- Rh3Co7 [Cm, no. 8], Ru_Rh (next to 10 Co and 2 Rh), 1 in 9: DFT (PBEsol) (remark: doubtful: it relaxed to a cell whose proportions differ from the given one's by over 8%) electronic DOS in a window of about ±0.4 eV centered on the Fermi energy 1.223 states/eV per atom, spin polarization around the Fermi energy -10.66 %, net spin magnetisation per cell 37.92 Bohr magnetons, largest single-site spin moment (m_max) 1.785 Bohr magnetons
- IrGe4 [P3121, no. 152], Mo_Ir, 1 in 6: r2SCAN meta-GGA electronic DOS in a window of about ±0.4 eV centered on the Fermi energy 0.306 states/eV per atom
- TiNbCo2Al2 [Pm, no. 6]: DFT (PBEsol) electronic DOS in a window of about ±0.4 eV centered on the Fermi energy 0.690 states/eV per atom
- Ti5NbCN5 [P3m1, no. 156], C_N[0] (site 1 of 5), 48-atom cell: HSE06 hybrid DFT (remark: doubtful: the k-mesh, or the interpolation on it, may be too coarse) electronic DOS in a window of about ±0.4 eV centered on the Fermi energy 0.283 states/eV per atom
- Ba3InSb2O9 [P-3m1, no. 164], Cs_Ba (site 1 of 2), 16.7% Cs: AM05 electronic DOS in a window of about ±0.4 eV centered on the Fermi energy 0.037 states/eV per atom
- GaAl2N2As [P3m1, no. 156], Cd_Al (site 3 of 4), 1 in 16: r2SCAN+D4 electronic DOS in a window of about ±0.4 eV centered on the Fermi energy 0.066 states/eV per atom
- WMo2Cr [P4/mmm, no. 123], Nb_Mo, 1 in 16: DFT (PBEsol) electronic DOS in a window of about ±0.4 eV centered on the Fermi energy 0.695 states/eV per atom
- NbPt9Ga2 [P4/mmm, no. 123], Ge_Ga, 1 in 4: r2SCAN meta-GGA electronic DOS in a window of about ±0.4 eV centered on the Fermi energy 0.377 states/eV per atom
- BaH2Cu3V2O10 [C2/m], neutral Cu vacancy (2-fold site), 36-atom cell: DFT (PBEsol) (remark: not the ground state) electronic DOS in a window of about ±0.4 eV centered on the Fermi energy 0.276 states/eV per atom, spin polarization around the Fermi energy 14.48 %, net spin magnetisation per cell 0.907 Bohr magnetons, largest single-site spin moment (m_max) 0.597 Bohr magnetons
- tetragonal Pt3Al [P4/mbm, no. 127]: r2SCAN meta-GGA electronic DOS in a window of about ±0.4 eV centered on the Fermi energy 0.507 states/eV per atom
- ScHf5N5 [P-1, no. 2], C_N (site 2 of 3), 1 in 15: MS1 electronic DOS in a window of about ±0.4 eV centered on the Fermi energy 0.305 states/eV per atom
- Ge2Si5C [P3m1, no. 156]: HSE06 hybrid DFT electronic DOS in a window of about ±0.4 eV centered on the Fermi energy 0.039 states/eV per atom
- Heusler TiCo2Al [Fm-3m]: r2SCAN+rVV10 electronic DOS in a window of about ±0.4 eV centered on the Fermi energy 0.347 states/eV per atom, spin polarization around the Fermi energy 85.90 %, largest single-site spin moment (m_max) 0.807 Bohr magnetons; vs lab value: ordered moment = 0.35 μB (for Co)
- La6RhP2S3 [C2/m, no. 12], V_La[0] (next to 2 P, 1 Rh and 3 S), 36-atom cell: r2SCAN meta-GGA electronic DOS in a window of about ±0.4 eV centered on the Fermi energy 0.436 states/eV per atom
- Ge2Si13C [Cm, no. 8], Sn_Si (site 13 of 13), 1 in 39: DFT (PBEsol) electronic DOS in a window of about ±0.4 eV centered on the Fermi energy 0.081 states/eV per atom
- RhSn2 [I4/mcm, no. 140]: WC electronic DOS in a window of about ±0.4 eV centered on the Fermi energy 0.392 states/eV per atom
- Sr2BiF2 [I4/mmm]: AM05 electronic DOS in a window of about ±0.4 eV centered on the Fermi energy 0.159 states/eV per atom
- RhPt3Al4 [R3], neutral Rh vacancy, 32-atom cell: HSE06 hybrid DFT electronic DOS in a window of about ±0.4 eV centered on the Fermi energy 0.319 states/eV per atom
- Y2Ru3RhSi4 [P-4m2, no. 115], Si_i[0], 30-atom cell: r2SCAN meta-GGA electronic DOS in a window of about ±0.4 eV centered on the Fermi energy 0.400 states/eV per atom
- Ti6ZnBi [Pm-3], Pb substituting for Bi, 1 in 4: r2SCAN+rVV10 electronic DOS in a window of about ±0.4 eV centered on the Fermi energy 1.288 states/eV per atom
- Hf4CN3 [C2/m, no. 12], V_N[0] (site 1 of 4), 48-atom cell: r2SCAN meta-GGA electronic DOS in a window of about ±0.4 eV centered on the Fermi energy 0.266 states/eV per atom
- HfZrAg [P4/nmm]: MS1 electronic DOS in a window of about ±0.4 eV centered on the Fermi energy 0.898 states/eV per atom
- IrPtGe2 [P21/m, no. 11], V_Pt[0], 32-atom cell: vdW-DF2 electronic DOS in a window of about ±0.4 eV centered on the Fermi energy 0.267 states/eV per atom
- Ti2ZrMoC4 [R3m, no. 160]: r2SCAN meta-GGA electronic DOS in a window of about ±0.4 eV centered on the Fermi energy 0.265 states/eV per atom